Simulation summary

At the r2SCAN level, Li3YAs2 (P-3m1, #164) shows a cell volume per atom of 17.5 Å³ per atom.

According to rev-vdW-DF2, NbW3Se8 (Pmm2, #25) has a cell volume per atom of 20.9 Å³ per atom.

According to PET-OMat-S+D3(BJ) (machine-learned potential), LiNbRuSi (F-43m, #216) has a cell volume per atom of 13.4 Å³ per atom.

At the PBEsol level, LaCoAl4 (Cmcm) shows a cell volume per atom of 18.0 Å³ per atom. Experimentally, LaCoAl4 (Pmma) has a volume of 18.40 Å³/atom (diffraction).

At the HSE06 level, Au6In5 (C2/m, #12) (-1.5% uniaxial strain along [100]) shows a cell volume per atom of 21.0 Å³ per atom.

At the HSE06+D3 level, TiP2O6F2 (P-3) (at 1 GPa) shows a cell volume per atom of 12.6 Å³ per atom.

According to MACE-MPA-0 (machine-learned potential), CrAu2Ni (I-4m2, #119) (-3.6% uniaxial strain along [110]) has a cell volume per atom of 15.2 Å³ per atom.

At the HSE06 level, MgAl2HfO6 (R3, #146) shows a cell volume per atom of 9.7 Å³ per atom.

According to PBEsol, Nb5MoSn2 (P-4m2, #115) (-3% biaxial strain in the (001) plane) has a cell volume per atom of 17.1 Å³ per atom.

At the PET-MAD-S 1.6+D3(BJ) (machine-learned potential) level, C7H5FO2 (P21, #4) shows a cell volume per atom of 9.6 Å³ per atom.

At the r2SCAN level, TaV2Ni6Hg3 (Cmmm, #65) shows a cell volume per atom of 14.0 Å³ per atom.

According to r2SCAN, Sc3GaAl2N6 (Cm, #8) (+0.8% uniaxial strain along [001]) has a cell volume per atom of 12.2 Å³ per atom.

According to PBEsol, MgFeO2 (P4/mmm, #123) has a cell volume per atom of 9.6 Å³ per atom.

At the PBEsol level, PbGeP2 (I-42d, #122) shows a cell volume per atom of 22.9 Å³ per atom.

At the r2SCAN level, Ag3TaSSe3 (R3m, #160) (+2% biaxial strain in the (11-20) plane) shows a cell volume per atom of 30.2 Å³ per atom.

According to PBEsol, B-Ta2O5 (C2/c) (+1.5% biaxial strain in the (001) plane) has a cell volume per atom of 12.2 Å³ per atom. In experiments on unstrained Ta2O5 (Pmmm), the volume is 12.73 Å³/atom (diffraction).

At the PBEsol level, Re5Ag3 (Cmm2) shows a cell volume per atom of 15.4 Å³ per atom.

According to HSE06, Ta4Pd (I4/m, #87) (at 5 GPa) has a cell volume per atom of 17.1 Å³ per atom.

At the r2SCAN level, CaAuBi (P63/mmc) (at 2 GPa) shows a cell volume per atom of 26.2 Å³ per atom. When CaAuBi (F-43m) at ambient pressure is measured, the volume is 26.80 Å³/atom (diffraction).

According to PBEsol, Zr3InN (Pm-3m, #221) (-3% uniaxial strain along [001]) has a cell volume per atom of 17.7 Å³ per atom.

According to HSE06, BaLaNO (Pca21, #29) has a cell volume per atom of 23.5 Å³ per atom.

At the SevenNet-l3i5 (machine-learned potential) level, Sr2YO3 (P-3m1, #164) (P3m1 order with 17% unlike pairs) shows a cell volume per atom of 16.5 Å³ per atom.

At the r2SCAN+D3(BJ) level, C5H4N2Se2 (P21/m, #11) shows a cell volume per atom of 11.8 Å³ per atom.

At the r2SCAN level, Cu2MgI4 (Cmmm, #65) shows a cell volume per atom of 27.9 Å³ per atom.